Calculated properties

Calculations on trigonal titanium dioxide (TiO<sub>2</sub>) (P3<sub>2</sub>21, no. 154) with PBEsol yield a cell volume per atom of 19.7 Å3/atom. Experiment gives TiO2 (P42/mnm) a volume of 10.41 Å³/atom (diffraction).
With PBE, we obtain for hexagonal CdZnO<sub>2</sub> (P-6m2, no. 187) a cell volume per atom of 14.1 Å3/atom.
Calculations on TiPtSi2 (Pmn21) with PET-MAD-S 1.6 (machine-learned potential) yield a cell volume per atom of 15.5 Å3/atom.
Calculations on Ga6BSb7 (R3m) with PET-MAD-S 1.6 (machine-learned potential) yield a cell volume per atom of 27.3 Å3/atom.
With PBE, we obtain for orthorhombic KLaTi<sub>2</sub>O<sub>6</sub> (Pmm2, no. 25) a cell volume per atom of 12.3 Å3/atom.
Calculations on Pb3HfTi2O9 (Cmmm) (at 8 GPa) with BLYP yield a cell volume per atom of 13.0 Å3/atom.
Calculations on zinc-blende aluminum phosphide with PBEsol yield a cell volume per atom of 20.4 Å3/atom.
With PBEsol, we obtain for tetragonal CoNi<sub>3</sub>Al<sub>4</sub> (P4/mmm, no. 123) a cell volume per atom of 11.6 Å3/atom.
With SevenNet-0 (machine-learned potential), we obtain for tetragonal Pb<sub>2</sub>ZrSnO<sub>6</sub> (P4/mmm, no. 123) a cell volume per atom of 14.5 Å3/atom.
Calculations on orthorhombic Fe<sub>2</sub>Co<sub>2</sub>PtNi<sub>3</sub> (Pmm2, no. 25) (-2.4% [100] uniaxial strain) with EAM (force field) yield a cell volume per atom of 11.4 Å3/atom.
With PBE+D3(BJ), we obtain for trigonal In<sub>4</sub>Te<sub>2</sub>SeS (P3m1, no. 156) a cell volume per atom of 31.0 Å3/atom.
With PET-OMAD-S (machine-learned potential), we obtain for LaMg4Si3 (P4/mmm) a cell volume per atom of 21.0 Å3/atom.
Calculations on orthorhombic TaWO<sub>4</sub> (Cmmm, no. 65) with PBEsol yield a cell volume per atom of 11.4 Å3/atom.
Calculations on monoclinic RuCo<sub>2</sub>NiSi<sub>8</sub> (P2/m, no. 10) (biaxially strained by +1% in the (001) plane) with PET-OMat-S (machine-learned potential) yield a cell volume per atom of 13.7 Å3/atom.
Calculations on hexagonal Au<sub>2</sub>AgSn (P-6m2, no. 187) with PBEsol yield a cell volume per atom of 21.2 Å3/atom.
With LDA, we obtain for tetragonal SnCSi<sub>6</sub> (P-42m, no. 111) a cell volume per atom of 18.4 Å3/atom.
Calculations on monoclinic SnSiO<sub>4</sub> (P2, no. 3) (P = 3 GPa) with revPBE+D3(BJ) yield a cell volume per atom of 12.5 Å3/atom.
Calculations on rock-salt lanthanum arsenide (Fm-3m, no. 225) (P = 4 GPa) with PBE yield a cell volume per atom of 28.2 Å3/atom. In the lab, LaAs (Fm-3m) at ambient pressure shows a volume of 28.72 Å³/atom (diffraction).
Calculations on Pb2Si3CGe4 (R3m) (at 1.5 GPa) with PBEsol yield a cell volume per atom of 21.8 Å3/atom.
Calculations on hexagonal strontium digallide (SrGa<sub>2</sub>) (P6/mmm, no. 191) with PBE yield a cell volume per atom of 26.6 Å3/atom.
Calculations on trigonal cadmium germanium nitride (CdGeN<sub>2</sub>) (P3m1, no. 156) (biaxially strained by +2% in the (0001) plane) with PBE yield a cell volume per atom of 14.4 Å3/atom.
With r²SCAN, we obtain for Cd4SSe2Te (P3m1) a cell volume per atom of 29.5 Å3/atom.
Calculations on monoclinic SnSi<sub>2</sub>GeO<sub>8</sub> (P2, no. 3) with PBEsol yield a cell volume per atom of 9.1 Å3/atom.
With PBEsol, we obtain for TaNb3AsP3 (Pmm2) a cell volume per atom of 15.9 Å3/atom.